DFT results

We ran r2SCAN meta-GGA on Zr3Nb2Sn3 (space group P63/mcm) and found that its average volume per atom is 21 Å3/atom. When Al₂SrGe₂As₂ (space group #166) is calculated with r²SCAN+rVV10, the average volume per atom is 24 Å3/atom. When PoTe₄At₅ (space group #139) is calculated with r2SCAN meta-GGA, the average volume per atom is 44 Å3/atom. When Al₃BeAs₃Te (space group #31) is calculated with HSEsol, the average volume per atom is 22 Å3/atom. When GaAl3As4 (space group P63mc) is calculated with r2SCAN meta-GGA, the average volume per atom is 23 Å3/atom. When NbRbO₃ (space group #227) is calculated with r2SCAN meta-GGA, the average volume per atom is 15 Å3/atom. Measurements on NbRbO3 (P-1) find a volume of 17.24 Å³/atom (diffraction). We ran r2SCAN meta-GGA on MnCu₂Ge (space group #139) and found that its average volume per atom is 13 Å3/atom. When CaPd6CdC (space group F-43m) is calculated with r2SCAN meta-GGA, the average volume per atom is 15 Å3/atom. When pyrochlore Hf₂La₂O₇ (space group #227) is calculated with r2SCAN meta-GGA, the average volume per atom is 14 Å3/atom. We ran vdW-DF-cx on Ge₂S₃ (space group #194) and found that its average volume per atom is 19 Å3/atom. We ran r2SCAN meta-GGA on SnTi₂CaO₆ (space group #11) and found that its average volume per atom is 12 Å3/atom. When MgTm₅CaS₈ (space group #71) is calculated with r2SCAN meta-GGA, the average volume per atom is 21 Å3/atom. We ran r²SCAN+U on NiPbNa₂O₄ (space group #57) and found that its average volume per atom is 12 Å3/atom. We ran r2SCAN meta-GGA on CaLa3Al6Th4Si6O10 (space group R3m) and found that its average volume per atom is 18 Å3/atom. When Ag₃YSe₃ (space group #2) is calculated with r²SCAN+rVV10, the average volume per atom is 24 Å3/atom. We ran r²SCAN+U on orthorhombic Nb₂CuO₆ and found that its average volume per atom is 11 Å3/atom. Experimentally, Nb2CuO6 (Pbcn) has a volume of 11.26 Å³/atom (diffraction). When NbScB₄ (space group #71) is calculated with r2SCAN meta-GGA, the average volume per atom is 9 Å3/atom. We ran r2SCAN meta-GGA on Cs₂NO₃I (space group #62) and found that its average volume per atom is 27 Å3/atom. When ordered BiSb₀.₅As₀.₅ (space group #160) is calculated with r²SCAN+rVV10, the average volume per atom is 30 Å3/atom. We ran r²SCAN+rVV10 on LiGaGe2Si5As2 (space group Cm) and found that its average volume per atom is 21 Å3/atom. We ran r2SCAN meta-GGA on InNb₅TiSb (space group #25) and found that its average volume per atom is 18 Å3/atom. We ran r²SCAN+rVV10 on BiPtTh (space group #216) and found that its average volume per atom is 27 Å3/atom. We ran r2SCAN meta-GGA on NaF₂ (space group #139) and found that its average volume per atom is 12 Å3/atom. When TaScCN (space group #123) is calculated with r2SCAN meta-GGA, the average volume per atom is 11 Å3/atom. We ran r²SCAN+rVV10 on K2OsO2F4 (space group I4/mmm) and found that its average volume per atom is 15 Å3/atom. We ran r2SCAN meta-GGA on GaMn₂Ge₂N₅ (space group #21) and found that its average volume per atom is 12 Å3/atom. When BaSe₂ (space group #15) is calculated with r²SCAN+rVV10, the average volume per atom is 33 Å3/atom. We ran r2SCAN meta-GGA on Zn₂BaSb₂ (space group #62) and found that its average volume per atom is 28 Å3/atom. We ran r2SCAN meta-GGA on tetragonal BaC₂ (space group #139) and found that its average volume per atom is 23 Å3/atom. We ran r2SCAN meta-GGA on AlInAg₂K₄As₄ (space group #12) and found that its average volume per atom is 26 Å3/atom. When Ir₃Ti₁₂Si (space group #202) is calculated with DFT (PBEsol), the average volume per atom is 15 Å3/atom. When Cs2PbCdBr3Cl3 (space group R3) is calculated with r²SCAN+rVV10, the average volume per atom is 34 Å3/atom.